Calculations on Ca2Cu2AsSb (P-6m2) with DFT-HSE06 yield a lowest zone-center optical phonon frequency (negative if imaginary) of 64.46 cm⁻¹. Calculations on GeN (Pnnm) with DFT (LDA) yield a lowest zone-center optical phonon frequency (negative if imaginary) of 64.26 cm⁻¹. With DFT-r2SCAN, we obtain for Sc2Zr2Au (I4/mmm) a ρ(300 K) of 88.5 uOhm cm. Calculations on Sc3As2S (P-3m1) with HSE12 yield a volume of 19.4 Å³/atom. Calculations on NbVMo (P3m1) with DFT-HSE06 yield a near-Fermi-level density of states (DOS, window half-width ≈ 0.2 eV) of 0.895 states/eV per atom, a mean carrier speed at the Fermi energy of 5.009 10⁵ m/s, a G_Hill of 68.97 GPa, a polycrystalline Young's modulus (Hill) of 186.8 GPa, a second-order elastic constant C11 of 317.8 GPa and a second-order elastic constant C12 of 181.3 GPa. When NbVMo (alloy, Im-3m) is measured, the shear modulus is 61.1 GPa (Hill average of constants from in-situ neutron diffraction) and the Young's modulus is 167.9 GPa (Hill average of constants from in-situ neutron diffraction). Calculations on ZrGe (Cmcm) ((001) plane strained biaxially by +1.5%) with DFT-HSE06 yield a near-Fermi-level density of states (DOS, window half-width ≈ 0.2 eV) of 0.281 states/eV per atom, a mean carrier speed at the Fermi energy of 4.913 10⁵ m/s, an E_strained − E_unstrained of 6.458 meV per atom and an avg. in-plane stress (+ = tension) of 3.500 GPa. With DFT-r2SCAN, we obtain for Mg4HgSe2Te3 (Imm2) a lowest zone-center optical phonon frequency (negative if imaginary) of 22.43 cm⁻¹. Calculations on AcInF6 (R-3m) (at 8 GPa) with DFT-HSE06 yield a calculated lowest direct bandgap of 7.660 eV. With HISS, we obtain for A15 Nb3Au a volume of 17.6 Å³/atom. When it is measured, the volume is 17.73 Å³/atom (diffraction). Calculations on Bi2OS2 (P4/nmm) (+3% biaxial strain in the (001) plane) with r²SCAN+D3(BJ) yield an E_strained − E_unstrained of 22.09 meV per atom and an avg. in-plane stress (+ = tension) of 5.208 GPa. With DFT-r2SCAN, we obtain for Ta4InC2P (P-6m2) a volume of 14.6 Å³/atom. With DFT-HSE06, we obtain for RhAlCu4 (P4/mmm) a near-Fermi-level density of states (DOS, window half-width ≈ 0.2 eV) of 0.303 states/eV per atom. Calculations on Sr3Sc2O7 (I4/mmm) (keeping the Ba3Sc2O7 lattice) with MACE-MPA-0 (machine-learned potential) yield a lowest zone-center optical phonon frequency (negative if imaginary) of -70.24 cm⁻¹. Calculations on NaSe (R3m) with vdW-DF2 yield a volume of 27.2 Å³/atom. Calculations on CdHg4SSeTe3 (Cm) with SevenNet-0 (machine-learned potential) yield an enthalpy of formation of -0.25 eV atom⁻¹. With DFT-PBEsol, we obtain for Cr2Mn (Cmcm) ((010) plane strained biaxially by -0.8%) a lowest zone-center optical phonon frequency (negative if imaginary) of 134.2 cm⁻¹.